Simulation summary

Experimentally, Ag (Fm-3m) has a volume of 17.06 Å³/atom (diffraction). PBE gives 3C-metallic silver a cell volume per atom of 17.8 A^3/atom. PBEsol predicts that Zr3MoC4 (C2/m) has a cell volume per atom of 11.9 A^3/atom. In the lab, Zr2Fe (I4/mcm) shows a volume of 19.01 Å³/atom (diffraction). PBEsol predicts that CuAl2-type Zr2Fe has a cell volume per atom of 18.0 A^3/atom. PBEsol gives spinel nickel orthogermanate a cell volume per atom of 9.9 A^3/atom. PET-OMat-S (machine-learned potential) gives Al4SbAs3 (P-43m) a cell volume per atom of 25.1 A^3/atom. revPBE+D3(BJ) gives Rb2AgInBr3Cl3 (Fmm2) a cell volume per atom of 30.9 A^3/atom. MACE-MPA-0+D3(BJ) (machine-learned potential) predicts that Al2InGaO6 (R3) has a cell volume per atom of 9.8 A^3/atom. PBE gives Mn3Al (Fm-3m) (remark: not the ground state) a cell volume per atom of 11.7 A^3/atom. PBE+D3(BJ) predicts that CsRbGeF6 (F-43m) has a cell volume per atom of 19.6 A^3/atom. GFN1-xTB (tight binding) gives Si3SnGe2 (Cm) a cell volume per atom of 24.1 A^3/atom. SevenNet-0 (machine-learned potential) predicts that B20 RuGe (P213) has a cell volume per atom of 14.7 A^3/atom. r2SCAN gives Zn2Cd2Se2STe (Pmm2) a cell volume per atom of 26.2 A^3/atom.